Calculated properties

CdHg2Te3 in C2 (+3% uniaxial strain along [100]) was studied in LDA, where its energy relative to the unstrained structure equals 3.417 meV atom⁻¹ and its applied uniaxial stress (σ > 0 for tension) equals 1.258 GPa.
Within PBE+U, KNa$_{2}$VO$_{3}$ in Pnma, No. 62 is found to have an E$_{form}$ of -1.93 eV/atom.
Within SevenNet-l3i5 (machine-learned potential), cobalt monoboride in Pnma, No. 62 (under uniaxial strain of -1.2% in the [100] direction) is found to have a volume per atom of 7.7 Å^3/atom. When unstrained CoB (Pnma) is measured, the volume is 7.86 Å³/atom (diffraction).
CdTeMoO$_{6}$ in P$\bar{4}$2$_{1}$m, No. 113 (under biaxial strain of -3% in the (001) plane) was studied in rev-vdW-DF2, where its electron effective mass m* equals 1.36 m_0.
Within PBE+U, Li$_{4}$Mn$_{5}$Fe$_{3}$O$_{16}$ in Cm, No. 8 is found to have a magnetization M of 1.11 μB per atom.
Within LDA, an atomically thin sheet of SnGeSe$_{2}$ (remark: doubtful: the k-points may have missed a band edge, or a crossing of bands) is found to have an ionization potential of 4.70 eV.
triiron aluminide in Fm$\bar{3}$m, No. 225 (at a pressure of 5 GPa) was studied in PET-OMat-S (machine-learned potential), where its softest optical mode frequency at q = 0 (negative if unstable) equals 225.9 cm^-1.
Within PBEsol, Na$_{3}$Hg in Fm$\bar{3}$m, No. 225 (at a pressure of 3 GPa) is found to have a softest optical mode frequency at q = 0 (negative if unstable) of 92.43 cm^-1.
Within PBE, Heusler FeCo$_{2}$In in Fm$\bar{3}$m, No. 225 (at a pressure of 6 GPa) is found to have a volume per atom of 12.9 Å^3/atom. Measurements on FeCo2In (Fm-3m) at ambient pressure find a volume of 11.67 Å³/atom (diffraction).
Within PBEsol, MoTa2CN2 in Amm2, No. 38 (under +1.2% shear between [001] and [100]) is found to have a density of states within about 0.2 eV of the Fermi energy of 0.181 states/eV per atom, an energy relative to the unstrained structure of 0.937 meV atom⁻¹ and a shear stress of 2.208 GPa.
VCoSi in Pnma, No. 62 (under biaxial strain of -0.5% in the (001) plane) was studied in PBE, where its calculated energy band gap equals 0.00 eV.
Ga2Al3Sb4As in Imm2 was studied in MS2, where its volume per atom equals 27.7 Å^3/atom.
paraelectric lithium niobate (under biaxial strain of -4.5% in the (0001) plane) was studied in PBEsol, where its energy relative to the unstrained structure equals 43.79 meV atom⁻¹ and its average of the two in-plane principal stresses (tension taken as positive) equals -15.32 GPa.
Within MACE-MPA-0 (machine-learned potential), YOs$_{3}$AlSi in P6$_{3}$/mmc, No. 194 is found to have a volume per atom of 16.6 Å^3/atom.
Within revTPSS, rock-salt scandium bismuthide is found to have a volume per atom of 26.6 Å^3/atom.
HfCrN$_{2}$ in P$\bar{6}$m2, No. 187 was studied in HSE06, where its magnetization M equals 0.53 μB per atom.
Within LAK, WVN$_{2}$ in Pmm2, No. 25 (lattice fixed to that of NbVN$_{2}$) is found to have a density of states within about 0.2 eV of the Fermi energy of 0.545 states/eV per atom and an average band velocity magnitude at E$_{F}$ of 3.585 10⁵ m/s.
cubic Ag2O in Pn-3m was studied in PBE+U, where its Voigt–Reuss–Hill shear modulus equals 1.68 GPa, its Young's modulus (Voigt–Reuss–Hill average) equals 4.99 GPa, its elastic tensor component C$_{11}$ equals 73.18 GPa, its elastic tensor component C$_{12}$ equals 68.42 GPa and its elastic tensor component C$_{44}$ equals 1.32 GPa.
InAlO$_{3}$ in I4/mcm, No. 140 (lattice fixed to that of LaAlO$_{3}$) was studied in PBE, where its calculated minimum vertical band gap equals 0.419 eV.
Within PET-OMat-S (machine-learned potential), Hf$_{2}$TiSiO$_{8}$ in I$\bar{4}$m2, No. 119 (under uniaxial strain of +2.4% in the [110] direction) is found to have an energy relative to the unstrained structure of 3.066 meV atom⁻¹ and an applied uniaxial stress (σ > 0 for tension) of 3.532 GPa.
Within PET-OMat-S+D3(BJ) (machine-learned potential), NaScTe$_{2}$ in I4/mcm, No. 140 (remark: doubtful: the cell is unstable against strain in DFT) is found to have an elastic tensor component C$_{11}$ of 16.93 GPa, an elastic tensor component C$_{12}$ of 31.97 GPa, an elastic tensor component C$_{13}$ of 10.86 GPa, an elastic tensor component C$_{33}$ of 82.49 GPa and an elastic tensor component C$_{44}$ of -10.71 GPa.
W$_{3}$Mo$_{5}$N$_{8}$ in Cm, No. 8 (under biaxial strain of +2% in the (001) plane) was studied in PET-MAD-S 1.6 (machine-learned potential), where its volume per atom equals 10.4 Å^3/atom.
calcium fluoride in Fm$\bar{3}$m, No. 225 (strained +6.75% in shear between [001] and [110]) was studied in r2SCAN, where its electron effective mass m* equals 0.56 m_0.
copper aluminum ditelluride in P3m1, No. 156 (under biaxial strain of -2% in the (0001) plane) was studied in PBEsol, where its energy relative to the unstrained structure equals 7.855 meV atom⁻¹ and its average of the two in-plane principal stresses (tension taken as positive) equals -2.327 GPa.
Within PET-MAD-S 1.6 (machine-learned potential), Si$_{2}$GeSn in Pm, No. 6 ((010) plane strained biaxially by +4.5%, remaining dimensions unchanged) is found to have an energy relative to the unstrained structure of 44.98 meV atom⁻¹ and an average of the two in-plane principal stresses (tension taken as positive) of 5.971 GPa.
Within GLLB-SC, GeSiO$_{4}$ in I4$_{1}$/a, No. 88 (lattice fixed to that of ZrSiO$_{4}$) is found to have a calculated energy band gap of 2.40 eV.
Within r2SCAN, Ge$_{9}$Si in R3m, No. 160 is found to have an E$_{form}$ of 0.01 eV/atom.
An atomically thin sheet of InGaS$_{2}$ (uniaxial ε = +1% along the shortest lattice translation) was studied in PBEsol, where its electron effective mass m* equals 0.25 m_0.
Within PBEsol, SiO2 in P213 is found to have a volume per atom of 15.4 Å^3/atom. Experiment gives it a volume of 15.29 Å³/atom (diffraction).
Within CHGNet 0.3.0 (machine-learned potential), VNbO4 in Cmmm (-2% uniaxial strain along [100]) is found to have an energy relative to the unstrained structure of 4.154 meV atom⁻¹ and an applied uniaxial stress (σ > 0 for tension) of -5.860 GPa.
Within PBE, SnAl$_{2}$ in Immm, No. 71 ((010) plane strained biaxially by +1.6%, remaining dimensions unchanged) is found to have a density of states within about 0.2 eV of the Fermi energy of 0.467 states/eV per atom, an average band velocity magnitude at E$_{F}$ of 13.61 10⁵ m/s and an average of the two in-plane principal stresses (tension taken as positive) of 1.925 GPa.
Within PET-OMAD-S (machine-learned potential), an atomically thin sheet of WReO$_{6}$ (in-plane ε$_{xx}$ = ε$_{yy}$ = +0.5%) is found to have an energy relative to the unstrained structure of 0.909 meV atom⁻¹ and an avg. in-plane σ$_{2D}$ (tension > 0) of 1.658 N/m.